Computed values

Within PET-OMat-S (machine-learned potential), Ag2ZnGeSe3Te (Cm) is found to have a V/N of 27.1 Å³/atom.
CmCl3 (P6_3/m) was studied in r²SCAN, where its V/N equals 25.2 Å³/atom.
Ca2CdPt4Ge3 (P-4m2) was studied in MS-B86bl, where its V/N equals 19.4 Å³/atom.
Within vdW-DF-cx, C7H4NiO2S7 (C2/c) (pressurized to 4 GPa) is found to have a V/N of 12.3 Å³/atom. In the lab, C7H4NiO2S7 (C2/c) at ambient pressure shows a volume of 15.38 Å³/atom (diffraction).
O3-NaTiO2 (R-3m) was studied in r²SCAN, where its V/N equals 10.4 Å³/atom.
Zr2Cd3Ga (Fmmm) was studied in r²SCAN, where its V/N equals 20.4 Å³/atom.
Sr2PbO4 (I4/mmm) was studied in MACE-MPA-0+D3(BJ) (machine-learned potential), where its V/N equals 16.4 Å³/atom. When Sr2PbO4 (Pbam) is measured, the volume is 15.47 Å³/atom (diffraction).
Within rVV10, C7H6N4O (P-1) is found to have a V/N of 10.2 Å³/atom.
Cr2W5 (C2/m) (ε_biax = +1.2% in the (010) plane) was studied in r²SCAN, where its V/N equals 15.0 Å³/atom.
Sr2HfPtO6 (C2/m) (pressurized to 10 GPa) was studied in HSE06, where its V/N equals 12.2 Å³/atom.
Within CHGNet 0.3.0 (machine-learned potential), ordered Hg0.75Mg0.25Te (R3m) is found to have a V/N of 36.2 Å³/atom.
Within HSE06, Ga4Al3PAs6 (R3m) is found to have a V/N of 22.5 Å³/atom.
C30H18 (C2/c) (pressurized to 8 GPa) was studied in HSE06+D3, where its V/N equals 7.9 Å³/atom. In experiments on C30H18 (C2/c) at ambient pressure, the volume is 10.65 Å³/atom (296 K, diffraction).
CrMoC2 (P-6m2) was studied in HSEsol, where its V/N equals 9.0 Å³/atom.
CuAl2GeO6 (P-3m1) was studied in rev-vdW-DF2, where its V/N equals 10.6 Å³/atom.
Pd7Ni2Sn2Sb (P-3m1) (pressurized to 12 GPa) was studied in PBEsol, where its V/N equals 14.3 Å³/atom.